Calculated properties

| Compound | Space group | System | Method | Remark | Calculated band gap Eg [eV] | measured |
|---|---|---|---|---|---|---|
| Li2GaO2F | P-3m1 | on the lattice of Li2AlO2F | DSH | - | 9.09 | - |
| Be1 Br1 Cl2 Cs1 | Cc | ε_[100] = +2.4%, uniaxial | MVS | - | 6.46 | - |
| Cd5 Hg1 Se4 Te2 | P3m1 | - | GAM | - | 0.00 | - |
| Y3ScO6 | R-3 | +2% uniaxial strain along [11-20] | hybrid DFT (HSE06) | - | 6.18 | - |
| Cl1 Se1 Y1 | Pmmn | - | DD-PBE0 | - | 3.78 | - |
| O6 Sn1 Sr1 Te1 | P312 | - | PBE0-1/3 | - | 6.42 | - |
| antiperovskite Ca3AuN | - | ε_[001] = +2.4%, uniaxial | HSE12s | - | 0.00 | - |
| Bi2 La1 Mg1 Ni2 | P-3m1 | - | hybrid DFT (HSE06) | - | 0.00 | - |
| TaNb5As2P4 | Imm2 | -1% biaxial strain in the (001) plane | DFT-PBEsol | - | 0.00 | - |
| Ni3 Rh2 | Immm | -1% biaxial strain parallel to (100) | PBEsol+DMFT | - | 0.00 | - |
| dolomite CaMgC2O6 | R-3 | +0.5% uniaxial strain along [0001] | hybrid DFT (HSE06) | - | 7.18 | - |
| C1 Ge3 Si2 | Imm2 | under an applied pressure of 5 GPa | hybrid DFT (HSE06) | doubtful | 0.23 | - |
| TaAl5 | Amm2 | - | WC | - | 0.00 | - |
| BaNi2P2 | I4/mmm | +1.2% biaxial strain in the (001) plane | HSE12 | - | 0.00 | unstrained BaNi2P2 (I4/mmm): band gap = 0 eV (a metal, no gap) |
| Al4 Ga1 In1 N6 | P3m1 | - | r2SCAN0 | - | 3.53 | - |
| ordered Rb0.5K0.5MgAs | P4mm | with the lattice vectors of RbKMg2P2 | DD-RSH-CAM | - | 2.33 | - |
| Ba1 Lu4 O8 Pb1 | Amm2 | +1.5% biaxial strain parallel to (001) | DFT-PBEsol | - | 2.64 | - |
| Ag1 In1 Ti1 Zr1 | P4mm | - | hybrid DFT (HSE06) | - | 0.00 | - |
| Ba2MgO2Cl2 | C2/m | - | hybrid DFT (HSE06) | - | 5.11 | - |
| Ag1 Cd1 Ti1 Zn1 | P4mm | with the lattice vectors of TiAgZnIn | hybrid DFT (HSE06) | - | 0.00 | - |
| Nb3Mo2Pd | P4/mmm | - | sX-LDA | - | 0.00 | - |
| ordered Ge0.25Si0.75 | P-4m2 | ε_[100] = +0.8%, uniaxial | DFT (r2SCAN) | - | 0.63 | - |
| Fe2 Pb1 S4 | I4/m | - | HSE03 | - | 1.53 | - |
| Cd1 Pb2 Sn2 Te5 | Imm2 | - | DFT-PBEsol | - | 0.00 | - |
| Br4 In1 Na1 | I-4 | - | HISS+SOC | - | 4.77 | - |
| cubic BAs | F-43m | - | hybrid DFT (HSE06) | - | 1.87 | band gap = 1.82 eV (zincblende) |
| ordered Ge0.125Si0.875 | I-42m | - | HSE03 | - | 0.92 | - |
| lutetium tantalate (LuTaO4) | I41/a | - | RS-DDH+SOC | - | 6.62 | - |
| 3R-molybdenum diselenide | - | ε_[11-20] = +1.5%, uniaxial | r2SCAN+rVV10 | - | 0.93 | MoSe2 (R3m): optical gap = 1.54 eV (nanostructure, 1 layer, photoluminescence) |
| Pt2 Sc1 Zn3 | P6/mmm | +1% biaxial strain in (0001), no Poisson relaxation | hybrid DFT (HSE06) | - | 0.00 | - |
| Mo5W3 | Cmmm | - | HSEsol | - | 0.00 | - |
| TiWS3Se | P3m1 | - | HSE06+D3(BJ) | - | 0.00 | - |